At the PBEsol level, CaAl2Ge2 (P-3m1) (lattice parameters set to CaAl2Si2 values) (remark: doubtful) shows a bare in-plane plasma frequency ω_p,ab of 2.295 eV and an ω_p ∥ c of 1.599 eV. At the PBE level, MnFe4Ni11 (Cm) shows a lattice constant a of 7.993 Å, a unit cell dimension b of 3.547 Å, a c lattice constant of 12.83 Å, a ρ of 8.509 g/cm^3, a ⟨d_NN⟩ of 2.488 Å and a β (conventional cell) of 97.48 degrees. At the PET-OMat-S (machine-learned potential) level, ordered Hg0.2Zn0.8Te (I-4) shows an elastic tensor component C44 of 26.80 GPa, a polycrystalline Poisson's ratio ν (Hill average) of 0.296, a longitudinal acoustic velocity (polycrystalline average) of 3.352 km/s, a v_t (polycrystal) of 1.804 km/s and a Debye temperature derived from elastic moduli of 191.2 K. At the r²SCAN level, PtHg4 (Im-3m) shows a mean atomic volume of 25.1 Å³/atom. As measured, it has a volume of 23.67 Å³/atom (diffraction). According to PBE, NaLiTaNbO6 (R3) (remark: doubtful) has a conduction-band effective mass of 3.01 m₀. According to HSE06, HfGeO4 (R-3m) has a theoretical E_g of 2.96 eV. At the PBE level, a two-dimensional structure of NbW3S8 (uniaxial ε = -1.2% along the shortest lattice translation) shows a D(E) averaged from about 0.2 eV below to about 0.2 eV above E_F of 0.328 states/eV per atom. According to PBEsol, InAlO3 (R32) has a conduction-band effective mass of 0.26 m₀. At the SevenNet-0 (machine-learned potential) level, Heusler FeCo2Ge (Fm-3m) (remark: without LO-TO splitting) shows a highest-frequency Γ mode without LO–TO splitting of 214 cm-1. According to MACE-MPA-0 (machine-learned potential), TaAs (I41md) (+1% biaxial strain in the (001) plane, other dimensions held) (remark: without LO-TO splitting) has a highest-frequency Γ mode without LO–TO splitting of 244 cm-1. Experiment gives unstrained TaAs (non-centrosymmetric body-centred tetragonal, I41md) a highest zone-centre phonon of 260.9 cm⁻¹ (single crystal, 300 K, polarized Raman scattering). At the MACE-MPA-0 (machine-learned potential) level, Co2Te3 (R-3) shows a bulk modulus B_0 of 71 GPa. At the PBEsol level, Cd2TiSnO6 (R3) shows a conduction-band effective mass of 0.32 m₀. According to LDA, MgCd2Zn3O6 (P3m1) ((0001) biaxial strain, ε = +1%) has an E_strain of 1.218 meV atom⁻¹ and an avg. in-plane stress (+ = tension) of 1.655 GPa. According to MACE-MPA-0 (machine-learned potential), ordered Si0.5Sn0.25Ge0.25 (P-4m2) has an elastic tensor component C44 of 36.50 GPa, a polycrystalline Poisson's ratio ν (Hill average) of 0.313, a Vickers hardness (empirical model) of 4.523 GPa, a longitudinal acoustic velocity (polycrystalline average) of 5.128 km/s, a v_t (polycrystal) of 2.675 km/s and a Debye temperature derived from elastic moduli of 306.6 K. According to SevenNet-l3i5 (machine-learned potential), WV3O8 (Cmmm) has a lowest optical phonon frequency at Γ (imaginary shown as negative) of -578.3 cm-1. According to non-SCC DFTB (tight binding), α-cristobalite SiO2 has a mean atomic volume of 13.5 Å³/atom. Measurements on SiO2 (P41212) find a volume of 14.35 Å³/atom (diffraction).